When Fe3Ge (Pm-3m) (+2% uniaxial strain along [001]) is calculated with hybrid DFT (HSE06), the calculated bandgap is 0.00 eV.

We ran DFT (r2SCAN) on La2Ir3GaSi4 (P-4m2) (at 1.5 GPa) and found that its density of electronic states g(E) within roughly 0.2 eV on either side of the Fermi level is 0.583 states/eV per atom.

When intermetallic CaSn$_2$Bi$_2$ (No. 166) (-3% equibiaxial strain in (10$\bar{1}$0), other strain components zero) is calculated with DFT (r2SCAN), the nearest-neighbor distance averaged over all atoms is 3.036 Å, the shortest Bi nearest-neighbour distance is 2.996 Å and the maximum first-shell bond length around bismuth is 3.249 Å.

When C$_6$N$_6$O$_3$ (No. 4) (at a pressure of 4 GPa) is calculated with HISS, the calculated smallest direct gap is 4.233 eV.

When the titanium vanadium indium carbide TiV$_3$In$_2$C$_2$ (No. 156) is calculated with hybrid DFT (HSE06), the density of electronic states g(E) within roughly 0.2 eV on either side of the Fermi level is 0.355 states/eV per atom.

We ran SevenNet-l3i5 (machine-learned potential) on the indium copper titanium chloride InCuTiCl$_6$ (No. 149) and found that its mean atomic volume is 27.3 Å³ per atom.

We ran hybrid DFT (HSE06) on Ni2CuSn (P4/mmm) (on the lattice of Pd2CuSn) and found that its density of electronic states g(E) within roughly 0.2 eV on either side of the Fermi level is 0.420 states/eV per atom, its spin polarization near the Fermi level is -33.63 % and its highest spin magnetic moment among all atomic sites is 0.616 Bohr magnetons.

When Ga$_6$Al$_2$Se$_5$S$_3$ (No. 156) (at a pressure of 4 GPa) is calculated with DFT-LDA, the mean atomic volume is 20.7 Å³ per atom.

We ran PBEsol+SOC on V3Ag (Pm-3m) (at 5 GPa) and found that its density of electronic states g(E) within roughly 0.2 eV on either side of the Fermi level is 1.640 states/eV per atom and its mean Fermi speed is 2.411 10⁵ m/s.

When Mg6GaAl (P4/mmm) is calculated with DFT (r2SCAN), the density is 2.485 g/cm³, the nearest-neighbor distance averaged over all atoms is 3.053 Å, the cell length a is 4.327 Å, the c lattice constant is 8.657 Å and the average distance from the Ga site to its 12 nearest neighbors is 3.054 Å.

When the lanthanum nickel aluminum oxide La$_2$NiAlO$_6$ (No. 148) (alternating spin-up and spin-down (10$\bar{1}$0) planes) is calculated with DFT (PBEsol), the highest spin magnetic moment among all atomic sites is 0.727 Bohr magnetons and the ΔE relative to the ferromagnetic (FM) start is -27.88 meV per Ni atom.

We ran DFT (r2SCAN) on Ga$_4$As$_3$Sb (No. 160) (lattice parameters set to In$_4$As$_3$Sb values) and found that its nearest-neighbor distance averaged over all atoms is 2.649 Å and its average distance from the Ga site to its 4 nearest neighbors is 2.697 Å.

When HfSnGe$_2$O$_8$ (No. 12) is calculated with DFT (r2SCAN), the calculated bandgap is 2.57 eV.

We ran DFT (PBEsol) on Gd$_2$SbO$_2$ (No. 139) and found that its magnetic moment per atom is 2.79 μB/atom.

When Ga2CS (P-4m2) (on the lattice of Al2CS) is calculated with DFT (r2SCAN), the harmonic mean of the directional hole effective masses is 0.345 m_e.

When the lead tin magnesium sulfide Pb$_3$Sn$_2$MgS$_6$ (No. 12) is calculated with DFT (PBEsol), the ΔH$_f$ is -0.66 eV atom⁻¹.

When intermetallic Fe$_2$Co$_7$ (No. 189) is calculated with PET-OMat-S (machine-learned potential), the bulk modulus is 130 GPa.

We ran hybrid DFT (HSE06) on the lithium zirconium rhodium silicide LiZrRhSi (No. 216) and found that its wavenumber of the lowest-lying optical phonon at the Brillouin zone centre (negative if imaginary) is 213.5 cm^-1.

We ran PET-OMat-S (machine-learned potential) on Ba4PtPd (C2/m) and found that its mean atomic volume is 47.1 Å³ per atom.

We ran DFT (PBEsol) on LaYScAlO$_6$ (No. 146) (-0.5% uniaxial strain parallel to [11$\bar{2}$0]) and found that its mean atomic volume is 12.2 Å³ per atom.

When the copper indium germanide Cu$_9$In$_2$Ge (No. 123) ((110) plane strained biaxially by +2%) is calculated with r2SCAN+SOC, the density of electronic states g(E) within roughly 0.4 eV on either side of the Fermi level is 0.298 states/eV per atom, the strain energy E$_s$ is 7.312 meV/atom and the average of the two in-plane principal stresses (tension taken as positive) is 4.170 GPa.

When Ti3MoC3N (R3m) (-0.75% biaxial strain in the (10-10) plane) is calculated with PET-MAD-S 1.6 (machine-learned potential), the mean atomic volume is 10.0 Å³ per atom.

We ran r2SCAN+D3(BJ) on HfSn$_2$SSe$_5$ (No. 156) and found that its mean atomic volume is 25.4 Å³ per atom.

We ran PET-OMat-S (machine-learned potential) on WV3P4 (Pm) and found that its wavenumber of the lowest-lying optical phonon at the Brillouin zone centre (negative if imaginary) is 147.7 cm^-1.

When the yttrium manganese carbide YMnC$_2$ (No. 63) (AFM ↑↓↑↓) is calculated with DFT (r2SCAN) (remark: doubtful), the mean atomic volume is 12.1 Å³ per atom.

We ran RPA@r2SCAN on intermetallic Ni$_2$CuZn (No. 225) and found that its ΔH$_f$ is -0.11 eV atom⁻¹.

When intermetallic Ag$_3$In$_4$ (No. 166) is calculated with PET-OMAD-S (machine-learned potential), the mean atomic volume is 21.0 Å³ per atom.

We ran r2SCAN+D3(BJ) on C$_4$H$_5$IN$_2$O (No. 2) (at a pressure of 4 GPa) and found that its calculated smallest direct gap is 3.706 eV.

When C$_4$Br$_4$S$_3$ (No. 2) is calculated with DFT-LDA (remark: doubtful), the harmonic mean of the directional hole effective masses is 3.579 m_e.

We ran hybrid DFT (HSE06) on CaB2S4 (I4/m) and found that its electron effective mass is 0.53 m_e.

As measured, RhSn2 (I4/mcm) has a volume of 19.25 Å³/atom (diffraction). We ran MACE-MPA-0 (machine-learned potential) on intermetallic RhSn$_2$ (No. 225) and found that its mean atomic volume is 21.7 Å³ per atom.

When the niobium carbide Nb$_3$C$_4$ (No. 71) is calculated with DFT (r2SCAN), the calculated bandgap is 0.00 eV.